According to DFT-HSE06, Al3B2As5 (space group Imm2, no. 44) has a formation enthalpy of -0.27 eV atom⁻¹.
At the DFT-HSE06 level, HfScSrBaO6 (space group F-43m, no. 216) shows a VRH Poisson's ratio of 0.266, a polycrystalline longitudinal sound velocity of 6.354 km s⁻¹, an isotropic aggregate VS of 3.586 km s⁻¹ and a Debye temperature from elastic constants of 489.7 K.
According to DFT-HSE06, TaMo2S4 (space group C2/m) (remark: doubtful: it includes the strain energy of another functional's geometry) has a formation enthalpy of -0.79 eV atom⁻¹.
At the DFT-PBEsol level, In2Ga2BAs5 (space group C2) (remark: doubtful: it relaxed to a cell whose proportions differ from the given one's by over 8%) shows a mean atomic volume of 22.8 Å3/atom.
At the DFT-r2SCAN level, Sn3Pd (space group Cmce, no. 64) (under biaxial strain of +2% in the (100) plane) shows a DOS within ~0.4 eV of EF of 0.356 states/eV per atom and a mean in-plane stress σ∥ (positive = tensile) of 2.777 GPa.
In the lab, SnO (P4/nmm) shows a volume of 17.48 Å³/atom (diffraction). According to HSE06+D3(BJ), SnO (space group Pmn2_1, no. 31) has a mean atomic volume of 18.1 Å3/atom.
According to DFT-HSE06, YCuO3 (space group R-3c) has a calculated band gap of 0.00 eV.
According to MACE-MPA-0 (machine-learned potential), Fe3Cu2Co2 (space group C2/m) has a mean atomic volume of 11.7 Å3/atom.
According to DFT (LDA), GaNi2BiO6 (space group R3, no. 146) (under biaxial strain of -3.6% in the (11-20) plane) has a DOS within ~0.2 eV of EF of 0.298 states/eV per atom, a spin polarization near the Fermi level of -61.17 % and a largest local spin magnetic moment μ_spin of 1.279 Bohr magnetons.
According to DFT-PBEsol, ZnCuPt2 (space group I4/mmm, no. 139) has a cell length a of 3.953 angstrom, a c-axis length of 6.968 angstrom, a mass density of 15.83 g/cm³, an average nearest-neighbor distance ⟨dNN⟩ of 2.635 angstrom and a shortest interatomic distance involving Pt of 2.635 angstrom.
According to DFT-r2SCAN, Sc2TiVO6 (space group R3) (remark: not the ground state) has a cell length a of 5.208 angstrom, a c-axis length of 14.01 angstrom, a mass density of 4.312 g/cm³ and an average nearest-neighbor distance ⟨dNN⟩ of 2.002 angstrom.
According to r²SCAN+D3(BJ), NbWMoS6 (space group P3m1) (+3% uniaxial strain along [11-20]) has a DOS within ~0.2 eV of EF of 0.293 states/eV per atom, an energy relative to the unstrained structure of 9.473 meV per atom and a uniaxial stress (tension positive) of 5.383 GPa.